DFT results

Formula	Symmetry	Case	Theory	V/N [A^3/atom]	experiment
Sb2Se2Te	R-3m	+1% biaxial strain in the (0001) plane	PET-OMAD-S+D3(BJ) (machine-learned potential)	26.5	unstrained Sb2Se2Te (R3m): volume = 28.79 Å³/atom (diffraction)
Cd3 Co1 S2 Se2	Amm2	no spin	PBE	24.8	-
Ir2 O8 Ti1 W1	Pm	-	PW91	11.1	-
Al1 N5 Sc3 Y1	Imm2	-1.2% biaxial strain in the (010) plane	r2SCAN	11.3	-